Computed values

With r2SCAN+rVV10, we obtain for orthorhombic thallium monoiodide a calculated VBM–CBM gap of 2.4 eV. Measurements on it find a band gap of 2.79 eV.
Calculations on Cr₃Fe₃Sn₂ (P6̄m2) (+2% uniaxial strain along [0001]) with revTPSS yield a DOS near EF (about ±0.2 eV) of 0.632 states/eV per atom, a spin polarisation in the vicinity of the Fermi level of 22.53 % and a largest local spin magnetic moment μ_spin of 2.334 Bohr magnetons.
Calculations on Ge3Si (P-4m2) with SevenNet-0 (machine-learned potential) yield a formation energy of 0.0 eV atom⁻¹.
Calculations on a 2D form of S₄VW (+1.6% biaxial strain in its plane) with GGA-PBEsol yield a DOS near EF (about ±0.2 eV) of 0.467 states/eV per atom, an E(ε) − E(0) of 7.311 meV/atom and an average in-plane stress (tensile positive) of 2.448 N/m.
With PET-OMat-S (machine-learned potential), we obtain for MgCdSSe (R3m) (-1.2% uniaxial strain along [0001]) an E(ε) − E(0) of 0.677 meV/atom and a longitudinal stress in uniaxial tension (+) or compression (−) of -0.700 GPa.
Calculations on wurtzite GaAs (P63mc) with GGA-PBE yield a calculated VBM–CBM gap of 0.2 eV. In experiments on GaAs (F-43m), the band gap is 1.4 eV (300 K).
With PET-MAD-S 1.6 (machine-learned potential), we obtain for Ge₄Li₉ (P6₃/mmc) (-2.4% uniaxial strain along [0001]) an average volume per atom of 15 Å³ per atom. When unstrained Ge4Li9 (Cmcm) is measured, the volume is 16.61 Å³/atom (diffraction).
Calculations on BaO₆PbZr₂ (Amm2) with GGA-PBEsol yield a formation energy of -3.0 eV atom⁻¹.
With r²SCAN, we obtain for AgI₃Na₂ (P3̄m1) a crystal density of 4.651 g cm⁻³, a mean nearest-neighbor separation of 3.149 angstrom, a lattice constant a of 4.485 angstrom, a c of 10.96 angstrom and a mean bond length between the Na site and its 6 nearest neighbours of 3.208 angstrom.
Calculations on GaSi (Pm3̄m) with PET-OMAD-S (machine-learned potential) yield a formation energy of 0.3 eV atom⁻¹.
Calculations on HfO₆SiZr (P2) (at 0.5 GPa) with optB88-vdW yield an average electron effective mass of 0.60 m_0.
Calculations on CoNbRu₅Ta (Pmm2) with AM05 yield an average volume per atom of 14 Å³ per atom.